1. trigonal calcium metatantalate [P$\bar{3}$1m, no. 162]: GW (G₀W₀@PBE) computed direct gap E$_{g}$,dir 5.971 eV
2. tetragonal ordered Mg$_{0.5}$Zn$_{0.5}$Te [P$\bar{4}$m2, no. 115]: PBEsol incompressibility 43 GPa
3. tetragonal NiSi$_{3}$P$_{4}$ [I$\bar{4}$2m, no. 121], (001) plane strained biaxially by +1%: LDA mean atomic volume 17.1 Å³ per atom; vs measured: unstrained NiSi3P4 (I-42m): volume = 17.22 Å³/atom (diffraction)
4. cubic Ca$_{3}$NSb [Pm$\bar{3}$m, no. 221]: PBEsol mass per unit volume 3.818 g/cm^3, avg. NN distance r$_{NN}$ 2.605 Å, a-axis lattice constant 4.811 Å, ⟨d$_{NN}$⟩ (Sb site, 12-fold coordination) 3.402 Å; vs measured: a = 4.854 Å (powder X-ray diffraction)
5. Ge2Si [I41/amd], +1% biaxial strain in the (001) plane: PBEsol frequency of the lowest Γ-point optical mode (negative values denote imaginary frequencies) 81.33 cm-1, direction-averaged lattice contribution to the thermal conductivity at 300 K 48.46 W/mK, phonon thermal conductivity perpendicular to the c-axis at 300 K 55.01 W/mK, mean κ$_{lat}$ of the monoisotopic crystal at T = 300 K 58.04 W/mK
6. Rb2HgO2 [I4/mmm]: PBEsol frequency of the lowest Γ-point optical mode (negative values denote imaginary frequencies) 60.74 cm-1, phonon thermal conductivity perpendicular to the c-axis at 300 K 1.508 W/mK
7. rhombohedral AlBN$_{2}$ [R3m, no. 160], (0001) plane strained biaxially by +3%: PBEsol shear modulus (VRH average) 110.3 GPa, modulus of elasticity (Hill average) 281.5 GPa, stiffness matrix element C11 313.8 GPa, stiffness matrix element C12 178.1 GPa, stiffness matrix element C13 78.36 GPa
8. NaCl-type sodium bromide, (110) plane strained biaxially by -1.5%: PET-MAD-S 1.6 (machine-learned potential) strain energy per atom 1.691 meV/atom, mean in-plane stress σ$_{∥}$ (positive = tensile) -0.692 GPa